As measured, BaI2 (Pnma) has a formation enthalpy of -144 kcal/mol (PbCl2 type, 298 K). According to r²SCAN+rVV10, corrected for spin-orbit coupling, orthorhombic BaI2 has a ΔEf of -2.08 eV atom⁻¹. As measured, Cu2GeS3 (Cc) has a formation enthalpy of -213.7 kJ/mol, or -0.3691 eV/atom (298 K, EMF with Cu4RbCl3I2 solid electrolyte). According to optB88-vdW, monoclinic Cu2GeS3 has a ΔEf of -0.38 eV atom⁻¹. According to vdW-DF-cx, Ti3O5(OH)2 in C2/m has a ΔEf of -2.56 eV atom⁻¹. According to DFT (r2SCAN), full-Heusler Ru2VGe has a ΔEf of -0.41 eV atom⁻¹. Measurements on ThC (Fm-3m) find a formation enthalpy of -29.6 kcal/mol (298.15 K, combustion calorimetry). At the LAK level, rock-salt ThC in Fm-3m shows a ΔEf of -0.37 eV atom⁻¹. According to RPBE, Rb2CuCl4 in Cmce has a ΔEf of -1.34 eV atom⁻¹. According to hybrid DFT (HSE06), Ag2MoI4O14 in C2/c has a ΔEf of -0.49 eV atom⁻¹. At the RPBE level, α-PbAlO(BO3) shows a ΔEf of -2.15 eV atom⁻¹. At the MS2 level, D03 Fe3Ga in Fm-3m shows a ΔEf of -0.08 eV atom⁻¹. When MnAl2O4 (Fd-3m) is measured, the formation enthalpy is -2100 kJ/mol (298 K, thermochemical tables). According to PBE0, MnAl2O4 spinel has a ΔEf of -2.86 eV atom⁻¹. When TeI4 (phase not stated) is measured, the formation enthalpy is -42 kJ/mol (298 K, e.m.f. of galvanic cells). At the DFT (r2SCAN) level, TeI4 in I41/amd shows a ΔEf of -0.14 eV atom⁻¹. As measured, UB4 (P4/mbm) has a formation enthalpy of -245.6 kJ/mol (tetragonal, 298 K). At the MS2 level, UB4 in P4/mbm shows a ΔEf of -0.41 eV atom⁻¹. According to AM05, CsGdCdSe3 in Cmcm has a ΔEf of -1.37 eV atom⁻¹. As measured, P4S3 (Pnma) has a formation enthalpy of -155 kJ/mol, or -0.229 eV/atom (298 K, relative to red phosphorus). According to HSEsol, α-P4S3 has a ΔEf of -0.15 eV atom⁻¹. In the lab, Ta5Si3 (I4/mcm) shows a formation enthalpy of -334.9 kJ/mol. According to B3LYP, alpha-Ta5Si3 in I4/mcm has a ΔEf of -0.53 eV atom⁻¹. When CdSb (Pbca) is measured, the formation enthalpy is -14 kJ/mol (298 K, thermochemical tables). At the SCAN level, CdSb in Pbca shows a ΔEf of -0.06 eV atom⁻¹.